DFT results

We ran HSE06+D3 on Hf₂ZrSSe₅ [Cm] (ε_biax = +2% in the (001) plane, all other strains zero) and found that its computed minimum direct band gap is 2.122 eV, its strain energy per atom is 8.763 meV per atom and its mean in-plane stress (negative in compression) is 2.655 GPa.

We ran PBEsol on vacancy-ordered double perovskite Cs₂TeBr₆ and found that its computed minimum direct band gap is 2.186 eV.

We ran RS-DDH on trirutile MgTa₂O₆ ((001) in-plane biaxial strain of -3%) and found that its computed minimum direct band gap is 5.246 eV. When unstrained MgTa2O6 (P42/mnm) is measured, the band gap is 4.28 eV (absorption edge in optical transmission).

We ran r²SCAN on In5As2P3 [R3m] and found that its computed minimum direct band gap is 0.505 eV. In experiments on In5As2P3 (alloy, F-43m), the band gap is 0.93 eV (film, 4 K, photoluminescence).

When ordered Cs₀.₅K₀.₅HS [Pm] is calculated with GW (G0W0 from HSE06), the computed minimum direct band gap is 5.777 eV.

We ran rev-vdW-DF2 on Li₅PS [P4/mmm] (+0.8% uniaxial deformation along [001]) and found that its computed minimum direct band gap is 2.108 eV.

We ran r²SCAN on K2Na2TiTe4 [C222] (+2% biaxial strain in the (100) plane, other dimensions held) and found that its computed minimum direct band gap is 1.605 eV.

We ran GW (G0W0 from HSE06) on La₂NbAsO₈ [I4̄m2] and found that its computed minimum direct band gap is 7.174 eV.

We ran DSH on SrPtH₂ [R3̄m] (cell parameters taken from BaPtH₂) and found that its computed minimum direct band gap is 2.596 eV.

We ran HSE06 on ordered AgIn₀.₅Ga₀.₅SeTe [C2] ((001) in-plane biaxial strain of +2%) and found that its computed minimum direct band gap is 1.020 eV, its strain energy per atom is 5.401 meV per atom and its mean in-plane stress (negative in compression) is 1.448 GPa.

When CsK₂P [Fm3̄m] is calculated with r2SCAN+D3(BJ), the computed minimum direct band gap is 1.836 eV.

When NaAg₄Br₅ [I4/mmm] (cell parameters taken from NaAg₄Cl₅) is calculated with HSE06, the computed minimum direct band gap is 3.881 eV.

We ran RS-DDH on rock-salt AgCl [Fm3̄m] (+1.6% uniaxial deformation along [111]) and found that its computed minimum direct band gap is 4.995 eV. In the lab, unstrained AgCl (Fm-3m) shows a smallest direct gap of 5.1 eV (roughly, at an unstated temperature, from the absorption edge).

We ran HISS on KAgC₂ [P4/mmm] ((110) in-plane biaxial strain of -2.25%) and found that its computed minimum direct band gap is 3.883 eV, its strain energy per atom is 13.46 meV per atom and its mean in-plane stress (negative in compression) is -4.182 GPa.

When Ga3As2Sb [P63mc] (on the lattice of Al3As2Sb) is calculated with HISS, the computed minimum direct band gap is 0.540 eV.

We ran HSE06+D3 on ZrTiSnSe₆ [P3m1] (+1.5% uniaxial deformation along [0001]) and found that its computed minimum direct band gap is 0.922 eV, its strain energy per atom is 0.273 meV per atom and its longitudinal stress in uniaxial tension (+) or compression (−) is 0.301 GPa.

When γ-GaSe [R3m] (+2% uniaxial strain along [1-100], other dimensions held) is calculated with DD-r2SCANH, the computed minimum direct band gap is 1.983 eV. As measured, unstrained GaSe (R3m) has a band gap of 2.0 eV.

When Cu₂ZnGeS₃Te [Cm] is calculated with HSE06, the computed minimum direct band gap is 1.216 eV.

We ran RS-DDH on orthorhombic tridymite (SiO2) [C2221] (at 3 GPa) and found that its computed minimum direct band gap is 10.24 eV. In the lab, SiO2 (P42/mnm) at ambient pressure shows an optical gap of 8.75 eV (single crystal, 290 K, optical absorption threshold).

When Sr₃GeO₅ [P4̄3m] is calculated with DD-PBE0, the computed minimum direct band gap is 5.093 eV.

We ran HSE06 on Sc₂SSe₂ [Immm] ((001) in-plane biaxial strain of +1.5%) and found that its computed minimum direct band gap is 2.064 eV.

When Cu₂SiS₂Te [Imm2] is calculated with HSEsol, the computed minimum direct band gap is 1.876 eV.

When delafossite ScCuO₂ [R3̄m] (under uniaxial strain of -3.6% in the [0001] direction, other dimensions fixed) is calculated with sX-LDA, the computed minimum direct band gap is 4.091 eV. In experiments on unstrained ScCuO2 (3-layer polytype, R-3m), the optical gap is 3.88 eV (powder, UV-vis absorption spectra).

We ran HSE06+D3(BJ) on La₂GaSbTe₆ [Cm] (remark: doubtful: this method may have relaxed the cell to another structure than the given one) and found that its computed minimum direct band gap is 1.125 eV.